DFT results

1. ordered Ge0.5Si0.5S2 (P-4m2, #115): SevenNet-l3i5+D3(BJ) (machine-learned potential) elastic constant C44 9.64 GPa, Poisson's ratio (Hill average) 0.259
2. HfNiGe (F-43m): DFT (PBEsol) elastic constant C44 93.89 GPa
3. In2GaPSb2 (I-4m2, #119): PET-OMAD-S (machine-learned potential) elastic constant C44 32.75 GPa, Poisson's ratio (Hill average) 0.286, Vickers hardness (empirical estimate) 3.778 GPa, longitudinal speed of sound in a polycrystal 3.928 km/s, transverse speed of sound in a polycrystal 2.150 km/s, elastic Debye temperature 231.4 K
4. bcc molybdenum: WC elastic constant C44 105.8 GPa, Poisson's ratio (Hill average) 0.305, longitudinal speed of sound in a polycrystal 6.521 km/s, transverse speed of sound in a polycrystal 3.455 km/s, elastic Debye temperature 462.0 K; vs observed: C44 = 109.2 GPa (bcc, 298 K), Poisson's ratio = 0.32, longitudinal speed of sound = 6.29 km/s (293 K), transverse speed of sound = 3.35 km/s (polycrystal, 295 K), Debye temperature = 460 K (calorimetric, natural isotopic composition)
5. Ge2SeTe (P4/mmm): DFT (PBEsol) elastic constant C44 20.79 GPa, Poisson's ratio (Hill average) 0.205, longitudinal speed of sound in a polycrystal 4.134 km/s, transverse speed of sound in a polycrystal 2.519 km/s, elastic Debye temperature 285.1 K
6. CoNiSi (F-43m, #216): DFT (PBEsol) elastic constant C44 17.42 GPa, Poisson's ratio (Hill average) 0.457, longitudinal speed of sound in a polycrystal 5.502 km/s
7. PbSrNb2O6 (P4/mmm): SevenNet-0 (machine-learned potential) elastic constant C44 36.81 GPa, Poisson's ratio (Hill average) 0.343, longitudinal speed of sound in a polycrystal 5.961 km/s, transverse speed of sound in a polycrystal 2.911 km/s, elastic Debye temperature 406.7 K
8. GeSSe (P3m1): rev-vdW-DF2 elastic constant C44 9.73 GPa
9. B3NP2 (P3m1, #156): PET-OMAD-S (machine-learned potential) elastic constant C44 147.3 GPa, Poisson's ratio (Hill average) 0.207, Vickers hardness (empirical estimate) 21.81 GPa, longitudinal speed of sound in a polycrystal 11.23 km/s, transverse speed of sound in a polycrystal 6.830 km/s, elastic Debye temperature 1054 K
10. HfSnSi2O8 (I-4m2, #119): SevenNet-l3i5 (machine-learned potential) elastic constant C44 84.10 GPa, Poisson's ratio (Hill average) 0.304, longitudinal speed of sound in a polycrystal 7.291 km/s, transverse speed of sound in a polycrystal 3.869 km/s, elastic Debye temperature 578.9 K
11. ScBi2AlO6 (R3): SevenNet-l3i5 (machine-learned potential) elastic constant C44 49.11 GPa, Poisson's ratio (Hill average) 0.281, longitudinal speed of sound in a polycrystal 4.855 km/s, transverse speed of sound in a polycrystal 2.679 km/s, elastic Debye temperature 381.5 K
12. L12 Pt3Fe: DFT (PBEsol) (remark: not the ground state) elastic constant C44 114.4 GPa, largest spin moment on one atom 3.197 μB, transverse speed of sound in a polycrystal 2.214 km/s, elastic Debye temperature 304.7 K; vs observed: ordered moment = 3.3 μB (Cu3Au type, for Fe, atomically ordered, neutron diffraction)
13. PbLa2TiO6 (R-3, #148): SevenNet-l3i5 (machine-learned potential) elastic constant C44 30.51 GPa, Poisson's ratio (Hill average) 0.317, longitudinal speed of sound in a polycrystal 4.474 km/s, transverse speed of sound in a polycrystal 2.318 km/s, elastic Debye temperature 310.1 K
14. K4CuAs2 (R-3m): PET-OMat-S (machine-learned potential) elastic constant C44 5.35 GPa, Poisson's ratio (Hill average) 0.288, longitudinal speed of sound in a polycrystal 3.257 km/s, transverse speed of sound in a polycrystal 1.776 km/s, elastic Debye temperature 178.1 K
15. La2YLuO6 (P3m1, #156): SevenNet-l3i5 (machine-learned potential) elastic constant C44 59.45 GPa, Poisson's ratio (Hill average) 0.411, longitudinal speed of sound in a polycrystal 4.724 km/s, transverse speed of sound in a polycrystal 1.839 km/s, elastic Debye temperature 252.1 K
16. Mg3S2Se (I-4m2): PET-MAD-S 1.6 (machine-learned potential) elastic constant C44 28.94 GPa, Poisson's ratio (Hill average) 0.338, longitudinal speed of sound in a polycrystal 5.661 km/s, transverse speed of sound in a polycrystal 2.800 km/s, elastic Debye temperature 325.0 K
17. GeSb4Se4 (P-3m1): DFT-LDA (remark: doubtful) elastic constant C44 42.41 GPa, Poisson's ratio (Hill average) 0.236
18. Hg6S5Se (P3m1, #156): Stillinger-Weber (force field) elastic constant C44 20.89 GPa
19. ordered ScI1.5Br1.5 (R3, #146): SevenNet-0+D3(BJ) (machine-learned potential) elastic constant C44 3.16 GPa, Poisson's ratio (Hill average) 0.261
20. LiNi2Sn (Fm-3m, #225): DFT (PBE) elastic constant C44 70.75 GPa, Poisson's ratio (Hill average) 0.390
21. TaMoN2 (P-6m2): PET-OMat-S (machine-learned potential) elastic constant C44 161.7 GPa, Poisson's ratio (Hill average) 0.279, longitudinal speed of sound in a polycrystal 7.059 km/s, transverse speed of sound in a polycrystal 3.909 km/s, elastic Debye temperature 590.9 K
22. TlSe-type KInS2: MACE-MPA-0 (machine-learned potential) elastic constant C44 9.18 GPa, Poisson's ratio (Hill average) 0.255, longitudinal speed of sound in a polycrystal 3.525 km/s, transverse speed of sound in a polycrystal 2.023 km/s, elastic Debye temperature 223.5 K
23. Ge3S2Se (P-3m1, #164): DFT (r2SCAN) elastic constant C44 69.01 GPa, Poisson's ratio (Hill average) 0.192, longitudinal speed of sound in a polycrystal 5.247 km/s, transverse speed of sound in a polycrystal 3.241 km/s, elastic Debye temperature 389.1 K
24. Sc2V2PtCu (P4/mmm, #123): PET-OMat-S (machine-learned potential) elastic constant C44 62.09 GPa, Poisson's ratio (Hill average) 0.347, longitudinal speed of sound in a polycrystal 4.334 km/s, transverse speed of sound in a polycrystal 2.098 km/s, elastic Debye temperature 274.5 K